Mg2Al2Se3Te2 (space group P-3m1) by HSE06+D3 => unit cell dimension a 4.027 Å, unit-cell edge length c 16.63 Å, crystallographic density Dx 4.227 g cm⁻³, average nearest-neighbor distance 2.513 Å
anticotunnite lithium oxide, (001) in-plane biaxial strain of +1.2% by HSE06 => calculated energy gap 7.38 eV; vs experiment: unstrained Li2O (Fm-3m): band gap 8.0 eV (single crystal)
In3VO4 (space group Imm2) by HSE06 (remark: doubtful) => conduction-band effective mass 0.40 m_0
Ba2HfS4 (space group I4/mmm), (001) in-plane biaxial strain of -1.5% by LDA => calculated lowest direct band-gap energy E_dir 0.604 eV
RbFeSe2 (space group I-4m2) by PBEsol+DMFT (remark: not the ground state) => maximum dynamically screened moment of a d shell in the paramagnetic state 1.898 μB, maximum equal-time d-shell moment 2.453 μB, quasiparticle mass renormalisation 3.231
BaSrZnCd3Al2Si2 (space group P1) by PBEsol => average volume per atom 22.3 Å^3/atom
Ga5N2AsSb2 (space group Cm) by HISS => calculated energy gap 0.00 eV
Cu3ScIn2O6 (space group C2/m) by PET-OMAD-S (machine-learned potential) => Debye temperature ΘD from the average sound velocity 374.1 K
NbVPd8 (space group Cmmm) by PBEsol => D(E) averaged from about 0.2 eV below to about 0.2 eV above EF 1.070 states/eV per atom, shear modulus (VRH average) 75.27 GPa, Young's modulus (Voigt–Reuss–Hill average) 201.2 GPa, ν (Hill average) 0.337, longitudinal sound speed in the polycrystalline material 5.202 km/s, transverse elastic wave velocity in the polycrystal 2.580 km/s
ReSTe (space group P-6m2) by rVV10 => crystallographic density Dx 8.679 g cm⁻³, average nearest-neighbor distance 2.592 Å, unit cell dimension a 3.413 Å, unit-cell edge length c 13.12 Å, avg. NN distance at the Re site (6 neighbors) 2.592 Å
MgHg2Zn3S6 (space group Cm) by r2SCAN+rVV10 => ΔHf -0.87 eV per atom
rutile tantalum dioxide by PBEsol => average volume per atom 11.6 Å^3/atom; vs experiment: TaO2 (I41/a): volume 11.31 Å³/atom (diffraction)
LaGe5 (space group Immm) by PBEsol => minimum optical phonon frequency ω_min at the Γ point (imaginary modes negative) 80.78 cm-1
KBaRu2O6 (space group Pmmm) by MACE-MPA-0 (machine-learned potential) => ΔHf -1.59 eV per atom
dicobalt silicide (Co2Si) (space group P-62m) by LDA => D(E) averaged from about 0.2 eV below to about 0.2 eV above EF 1.112 states/eV per atom, spin polarization P close to the Fermi level -43.39 %, largest local magnetic moment (spin contribution) 0.868 μB
RhCu4Al5 (space group P4/m) by r2SCAN => calculated energy gap 0.00 eV
Ba2CN2Br2 (space group C2/m), (001) in-plane biaxial strain of -1% by HSE06 => calculated energy gap 5.03 eV
CsKLiBi (space group R3m) by r2SCAN (remark: doubtful) => directionally averaged hole effective mass (harmonic mean) 0.685 m_0
CaSn2S3 (space group I4/mmm), under uniaxial strain of +1% in the [100] direction by PBEsol => average volume per atom 23.5 Å^3/atom
BaCa2Mg (space group P4/mmm) by MACE-MPA-0 (machine-learned potential) => bulk modulus K 17 GPa
Sr2NiCuSb2 (space group P-6m2), (0001) in-plane biaxial strain of -2.4% by MACE-MPA-0 (machine-learned potential) => energy relative to the unstrained structure 12.44 meV atom⁻¹, mean biaxial stress (tension positive) -3.329 GPa
SnSi3 (space group R3m) by PET-OMAD-S (machine-learned potential) => minimum optical phonon frequency ω_min at the Γ point (imaginary modes negative) 40.34 cm-1
rock-salt NaBr (space group Fm-3m), +1% uniaxial strain along [110] by PBEsol => directionally averaged hole effective mass (harmonic mean) 1.102 m_0, energy relative to the unstrained structure 0.099 meV atom⁻¹, uniaxial stress (+ tensile, − compressive) 0.267 GPa
Cu5ZnSe (space group P4/mmm) by SevenNet-l3i5 (machine-learned potential) (remark: without LO-TO splitting) => highest optical phonon frequency at Γ 217 cm-1